DFT results

monoclinic Ca₄AsNbS₈ in C2/m, on the lattice of Ca4SbNbS8 / HSE / theoretical direct band gap: 1.016 eV
triclinic Se₅S in P1, +2% uniaxial strain along [001], other dimensions held / LDA / m_h* (harmonic average over directions): 0.223 mₑ / strain energy per atom: 2.945 meV per atom / uniaxial tensile stress (negative in compression): 2.007 GPa
trigonal Al₂NP in P3m1, +2% biaxial strain in the (11-20) plane, other dimensions held / PET-OMAD-S (machine-learned potential) / lowest zone-centre optic mode frequency (negative when imaginary): 151.8 cm-1
trigonal mercury zinc sulfide HgZn₃S₄ in P3m1 / Stillinger-Weber (force field) / volume: 21 Å3/atom
WGeO4 in P4/mmm / rev-vdW-DF2 / lowest zone-centre optic mode frequency (negative when imaginary): 82.17 cm-1
4H-SiC in P6₃mc, +0.75% biaxial strain in the (0001) plane / CHGNet 0.3.0 (machine-learned potential) / volume: 11 Å3/atom [experimental value: unstrained SiC (R3m): volume = 10.36 Å³/atom (diffraction)]
monoclinic copper scandium bromide CuScBr₄ in C2/m / MACE-MPA-0+D3(BJ) (machine-learned potential) / volume: 26 Å3/atom
PbCaTi2O6 in I-42m / TPSS / theoretical band gap: 1.9 eV
orthorhombic InAl₂Sb₂As in Imm2 / GGA-PBEsol / conduction-band effective mass: 0.06 mₑ
Nb₂AlC MAX phase in P6₃/mmc, -3% biaxial strain in the (11-20) plane / GGA-PBE / near-Fermi-level density of states (DOS, window half-width ≈ 0.2 eV): 0.384 states/eV per atom / strain energy per atom: 28.97 meV per atom / average in-plane normal stress (+ tensile, − compressive): -10.76 GPa
trigonal calcium zinc arsenide CaZn₂As₂ in P3̄m1 / HSE06@PBE / theoretical band gap: 1.0 eV
GaTeCl, freestanding sheet / PBE+D3(BJ) / CBM depth below vacuum: 4.4 eV
monoclinic aluminum gallium arsenide AlGaAs₂ in Cm, Cm order with 56% unlike pairs / PET-OMat-S (machine-learned potential) / E_rel (reference: Cm ordering, 44% unlike pairs): 0.309 meV per atom
hexagonal Ni-Cu compound NiCu in P6̄m2 / GGA-PBE / formation energy per atom: 0.0 eV/atom
trigonal SiC₂ in P3̄m1, -1% biaxial strain in the (0001) plane / GGA-PBEsol / (0001) out-of-plane strain: 0.261 %
tetragonal titanium tungsten oxide TiWO₅ in I4mm / SevenNet-l3i5 (machine-learned potential) / lowest zone-centre optic mode frequency (negative when imaginary): -186.1 cm-1
trigonal Ge₁₁C in P3m1, +0.8% biaxial strain in the (0001) plane / GFN1-xTB (tight binding) / near-Fermi-level density of states (DOS, window half-width ≈ 0.4 eV): 0.148 states/eV per atom / strain energy per atom: 1.456 meV per atom / average in-plane normal stress (+ tensile, − compressive): 1.193 GPa
monoclinic WMoS₂Se₂ in Pm, -1.5% biaxial strain in the (001) plane / PBE0@PBE / theoretical direct band gap: 2.331 eV [experimental value: WMoS2Se2 (alloy, P63/mmc): optical gap = 1.74 eV (nanostructure, UV-Vis absorbance)]
orthorhombic AuTe₂I in Pmma, -0.8% uniaxial strain along [010] / GGA-PBEsol / strain energy per atom: 0.440 meV per atom / uniaxial tensile stress (negative in compression): -0.623 GPa
trigonal TiPtSe₂Te₂ in P3̄m1, at 4 GPa / rev-vdW-DF2 / ΔV/V_0: -6.762 %
orthorhombic Ga₃AlN₂Sb₂ in Cmm2 / GGA-PBEsol / volume: 18 Å3/atom
SiO2 in P6222 / GGA-PBE / volume: 14 Å3/atom [experimental value: volume = 13.23 Å³/atom (diffraction)]
orthorhombic lithium cobalt tin sulfide Li₂CoSnS₄ in Fmm2 / GGA-PBEsol / volume: 20 Å3/atom [experimental value: Li2CoSnS4 (Pc): volume = 21.15 Å³/atom (296 K, diffraction)]
rhombohedral NaTiNBr in R3m, +3% biaxial strain in the (0001) plane, other dimensions held / AM05 (remark: doubtful) / near-Fermi-level density of states (DOS, window half-width ≈ 0.2 eV): 0.374 states/eV per atom / spin polarization around the Fermi energy: 89.39 %